Calculated properties

[MACE-MPA-0 (machine-learned potential)] ordered Ta0.25Nb0.75C (P-6m2): mean atomic volume = 13.2 Å3/atom
[PET-MAD-S 1.6 (machine-learned potential)] Li6CdCl8 (Fm-3m): lowest zone-center optical phonon frequency (negative if imaginary) = 83.10 cm^-1
[PET-OMAD-S (machine-learned potential)] calcite-type cadmium carbonate, +0.75% (10-10) biaxial strain: mean atomic volume = 11.5 Å3/atom; vs observed: unstrained CdCO3 (R-3c): volume 11.39 Å³/atom (diffraction)
[Stillinger-Weber (force field)] cubic zinc sulfide, (111)-plane biaxial strain: +2%, cell clamped out of plane: lowest zone-center optical phonon frequency (negative if imaginary) = 454.8 cm^-1
[GW (G0W0 from PBE)] cadmoselite (cadmium selenide): computed band gap = 1.15 eV; vs observed: band gap 1.7 eV (300 K)
[HSE06@PBE] InAlN2 (Cm): computed minimum direct band gap = 2.232 eV; vs observed: Al0.5In0.5N (alloy, wurtzite, P63mc): optical gap 2.56 eV (film, sputtered on sapphire, degenerate n-type 10^20-10^21 cm-3, Burstein-Moss shifted)
[SCAN] B2 VFe (remark: doubtful): magnetic moment = 0.35 μ_B/atom; vs observed: saturation moment per atom 0.49 μB (CuZn type, 0 K, ordered state)
[DFT (PBE)] quartz-type germanium dioxide, (0001)-plane biaxial strain: +2.4%, cell clamped out of plane: average nearest-neighbor distance = 1.769 Å, shortest O nearest-neighbour distance = 1.769 Å, d_max from O to its first coordination shell = 1.772 Å
[DFT (PBEsol)] cubic perovskite calcium stannate, under 1.5 GPa pressure: mean atomic volume = 12.8 Å3/atom; vs observed: CaSnO3 (Pm-3m) at ambient pressure: volume 10.97 Å³/atom (diffraction)
[DFT (r2SCAN)] aluminum nitride (AlN), +3.6% (0001) biaxial strain: computed minimum direct band gap = 4.127 eV; vs observed: unstrained AlN (2H, P63mc): band gap 6.2 eV (300 K)
[DFT (LDA)] rhombohedral germanium telluride: mean atomic volume = 26.0 Å3/atom; vs observed: GeTe (Fm-3m): volume 27.16 Å³/atom (diffraction)
[DFT (PBEsol)] L12 NbCo3, -3% (001) biaxial strain: mean atomic volume = 11.2 Å3/atom
[DFT (PBEsol)] Cr3MnSi4 (R3): ΔEf = -0.41 eV per atom
[DFT (PBE)] gallium antimonide (GaSb), uniaxial strain ε = +2% along [110]: elastic strain energy = 2.464 meV/atom, tension-positive uniaxial stress = 1.395 GPa
[DFT (PBE)] ordered Sc0.25Ga0.75N (P-6m2): density = 5.373 g/cm3, average nearest-neighbor distance = 2.010 Å, lattice parameter a = 3.481 Å, cell length c = 9.135 Å, average distance from the Sc site to its 3 nearest neighbors = 2.010 Å
[SevenNet-l3i5+D3(BJ) (machine-learned potential)] ordered Sn0.25Si0.75O2 (C2): ΔEf = -2.43 eV per atom
[GFN1-xTB (tight binding)] CSi2 (Cm): mean atomic volume = 14.3 Å3/atom
[DFT (PBE)] Ru3Pt (Pm-3m), at the lattice parameters of Fe3Pt: near-Fermi-level density of states (DOS, window half-width ≈ 0.2 eV) = 0.850 states/eV per atom, mean carrier speed at the Fermi energy = 6.818 10⁵ m/s
[DFT (LDA)] InGa2N3 (P63mc), +1% uniaxial strain along [11-20]: computed band gap = 0.59 eV
[vdW-DF-C09] ReO3-type tungsten trioxide, uniaxial strain ε = -1% along [110]: reciprocal of the direction-averaged inverse hole effective mass = 1.621 m_e, elastic strain energy = 0.954 meV/atom, tension-positive uniaxial stress = -2.250 GPa
[WC] platinum monogermanide (PtGe) (P6_3/mmc): computed band gap = 0.00 eV; vs observed: PtGe (B31, Pnma): band gap 0 eV (a metal, no gap)
[PW91] AlGaB2N4 (Amm2): reciprocal of the direction-averaged inverse hole effective mass = 0.641 m_e
[revTPSS] CeRhHg2In3 (P-4m2): magnetic moment = 0.12 μ_B/atom
[LDA+U] nickel oxide (NiO) (R-3m), uniaxial strain ε = +3% along [11-20]: magnetic moment = 0.00 μ_B/atom